Q: What does DFT (LDA) give for FeOsLi2N6 (#148) (at 4 GPa)?
A: The total magnetic moment per atom is 0.00 μ_B/atom.

Q: What does DFT (PBEsol) give for SrLi4N2 (#141) ((001) biaxial strain, ε = -1%)?
A: The calculated smallest direct gap is 1.255 eV.

Task: estimate the HSE06@PBE result for ordered Ge0.5Si2.5N4 (#6) ((001)-plane biaxial strain: +2.25%, cell clamped out of plane).
Answer: calculated smallest direct gap 5.385 eV

Q: What does rigid-ion Morse (force field) give for Ti3Zr2Ba2O12 (#148) (uniaxial strain ε = +4.5% along [11-20])?
A: The V/N is 13.5 Å3/atom.

Q: What does EAM (force field) give for CuNiCo3 (#160) (uniaxial strain ε = -1.6% along [0001])?
A: The V/N is 11.1 Å3/atom.

Q: What does DFT (PBE) give for GaSc5N6 (#12) (in the Sc5InN6 lattice)?
A: The calculated energy gap is 0.37 eV.

Q: What does RPBE give for ScRe6Ge6 (P6/mmm)?
A: The N(E) within ~0.4 eV of EF is 0.781 states/eV per atom.

Q: What does DFT (PBEsol) give for NbWC (P3m1)?
A: The N(E) within ~0.2 eV of EF is 0.356 states/eV per atom, the mean Fermi speed is 6.349 10⁵ m/s, the VRH shear modulus G is 159.4 GPa, the VRH-averaged elastic modulus E is 402.3 GPa, the elastic constant C11 is 517.9 GPa and the elastic constant C12 is 136.3 GPa.

Measurements on unstrained Zn6K2O7 (P42nm) find a volume of 13.20 Å³/atom (diffraction).
Q: What does SevenNet-l3i5 (machine-learned potential) give for Zn6K2O7 (#136) ((100) biaxial strain, ε = -0.75%)?
A: The V/N is 13.6 Å3/atom.

Task: estimate the DFT (PBE) result for LaRu2Ge2 (I4/mmm) (+2% biaxial strain in the (110) plane, other dimensions held).
Answer: calculated energy gap 0.00 eV

Task: estimate the MACE-MPA-0 (machine-learned potential) result for Co2RhRu (#166).
Answer: V/N 12.8 Å3/atom

Task: estimate the PBE+U result for Ta4Mn3O13 (#8).
Answer: ΔEf -2.85 eV atom⁻¹

Measurements on HfSiO4 (I41/amd) find a highest zone-centre phonon of 1018 cm⁻¹ (Raman spectroscopy).
Task: estimate the DFT (PBE) result for HfSiO4 (#216) (remark: without LO-TO splitting).
Answer: ω_max(Γ) 1055 cm-1

Q: What does DFT (PBE) give for Bi8CuCo3 (#148)?
A: The total magnetic moment per atom is 0.00 μ_B/atom.

Q: What does rev-vdW-DF2 give for ordered Hf0.5Zr0.5WMo (#44) (at 9 GPa)?
A: The calculated energy gap is 0.00 eV.

Task: estimate the WC result for RbCs5Cl6 (#10).
Answer: electron band mass 0.35 mₑ

Task: estimate the DFT (PBE) result for TaTiC2 (#166) (in the TiVC2 lattice).
Answer: N(E) within ~0.2 eV of EF 0.264 states/eV per atom and mean Fermi speed 7.428 10⁵ m/s

Task: estimate the PBE+U result for CoMn3F8 (#81).
Answer: V/N 12.0 Å3/atom

Task: estimate the DFT (PBEsol) result for ordered Cd0.5Zn0.5WO4 (#3) ((100) biaxial strain, ε = -1.5%).
Answer: V/N 11.6 Å3/atom

As measured, PbS (Fm-3m) has a highest zone-centre phonon of 65.04 cm⁻¹ (300 K, zone-centre TO phonon).
Task: estimate the DFT (PBE) result for galena (PbS) (remark: without LO-TO splitting).
Answer: ω_max(Γ) 49 cm-1

Task: estimate the DFT (PBEsol) result for ilmenite-type MnGeO3 (R-3) (at 5 GPa).
Answer: total magnetic moment per atom 0.00 μ_B/atom

Task: estimate the DFT (LDA) result for PdLi2Sb (#216).
Answer: V/N 15.2 Å3/atom

In the lab, TiPbO3 (P4mm) shows a volume of 12.67 Å³/atom (158 K, diffraction).
Task: estimate the PBE+U result for cubic TiPbO3.
Answer: V/N 12.6 Å3/atom

Q: What does SevenNet-l3i5 (machine-learned potential) give for SnAl2PbO6 (#155) (remark: without LO-TO splitting)?
A: The ω_max(Γ) is 750 cm-1.

Q: What does DFT (PBE) give for antifluorite Cu2S?
A: The VRH shear modulus G is 21.44 GPa, the VRH-averaged elastic modulus E is 59.92 GPa, the elastic constant C11 is 114.2 GPa, the elastic constant C12 is 88.94 GPa and the elastic constant C44 is 30.60 GPa.

Q: What does DFT (PBEsol) give for ordered Zr0.75Ti0.25C (#221) (in the HfZr3C4 lattice) (remark: doubtful)?
A: The N(E) within ~0.2 eV of EF is 0.146 states/eV per atom.

Q: What does PET-OMat-S (machine-learned potential) give for AlYO3 (#167) (uniaxial strain ε = -3.6% along [0001]) (remark: without LO-TO splitting)?
A: The ω_max(Γ) is 762 cm-1.

Q: What does PBE+D3(BJ) give for TaYSe2Te2 (#187)?
A: The cell parameter a is 3.842 Å, the c lattice constant is 12.28 Å, the D_calc is 7.222 g/cm³ and the mean nearest-neighbour distance is 2.811 Å.

Task: estimate the DFT (PBE) result for Al3Ag (#123).
Answer: N(E) within ~0.2 eV of EF 0.320 states/eV per atom, intraband plasma frequency ωp (isotropic average) 9.427 eV, ωp (basal plane) 10.09 eV, unscreened plasma frequency along c 7.944 eV, orientationally averaged ρλ figure of merit 7.467 10⁻¹⁶ Ω m² and basal-plane ρλ 6.556 10⁻¹⁶ Ω m²

Task: estimate the DFT (PBE) result for In2O3 (#61) ((001)-plane biaxial strain: +3%, cell clamped out of plane) (remark: doubtful).
Answer: E_strain 21.39 meV per atom

Task: estimate the SevenNet-0 (machine-learned potential) result for ordered BaZr0.5Ti0.5O3 (#99).
Answer: V/N 14.5 Å3/atom

Task: estimate the DFT (PBE) result for ordered In0.5Ga0.5P0.5Sb0.5 (#156) ((0001) biaxial strain, ε = +2%).
Answer: cell parameter a 4.359 Å, c lattice constant 7.105 Å, D_calc 4.791 g/cm³, mean nearest-neighbour distance 2.614 Å, shortest center-to-vertex distance in the Sb coordination polyhedron 2.702 Å and d_max from Sb to its first coordination shell 2.785 Å